DFT results

At the r²SCAN+rVV10 level, N substituting for O (site 1 of 3) in V2O5 (Fdd2) (3.33% N) shows a theoretical widest gap near the Fermi level of 1.340 eV and a theoretical gap between filled and empty levels of 1.340 eV. In experiments on undoped V2O5 (layered bulk V2O5, Pmmn), the optical gap is 2.35 eV (optical measurement from earlier literature). At the GGA-PBEsol level, the (110) face of monoclinic Tl2RuCl2Br4 (C2/m, monoclinic) (5.7 Å film) shows a surface energy of 0.06 J/m2. According to r²SCAN+SOC, tetragonal BaSr2Ca3 (P4/mmm, tetragonal) has a volume of 51.1 Å³/atom. At the GGA-PBEsol level, a neutral Zn-on-Au antisite (14-fold site) in SrAu10Zn2 (P-1) (26-atom cell) shows a density of states within about 0.4 eV of the Fermi level of 0.297 states/eV per atom. According to GGA-PBEsol, rhombohedral MgY2GeO6 (R-3, rhombohedral) has a formation energy of -2.92 eV/atom. At the GGA-PBEsol level, monoclinic Y6C2PS3 (C2/m, monoclinic) shows a volume of 19.4 Å³/atom. At the OFR2 level, monoclinic Sc4CNS2 (P2/m, monoclinic) shows a density of states within about 0.4 eV of the Fermi level of 0.256 states/eV per atom. At the r²SCAN+rVV10 level, the (100) face of tetragonal CoSn4 (P4/nbm, tetragonal) (12.4 Å film) (remark: doubtful) shows a density of states within about 0.2 eV of the Fermi level of 0.471 states/eV per atom. At the GGA-PBEsol level, the (001) surface of ZrGe (Pnma) (10.7 Å film) shows a surface energy of 1.58 J/m2. At the HSE12s level, the (001) face of monoclinic Ag4ZnIn2 (C2/m, monoclinic) (14.6 Å film) shows a theoretical band gap of 0.00 eV. At the PET-OMat-S (machine-learned potential) level, the point defect I_Cl in tetragonal ordered AgCl0.5Br0.5 (I-42d, tetragonal) (1 in 8) shows a substitution energy of 0.46 eV. According to r²SCAN+rVV10, trigonal Nb6Mn3O11 (P-3m1, trigonal) (remark: not the ground state) has a largest spin moment on one atom of 4.350 μB.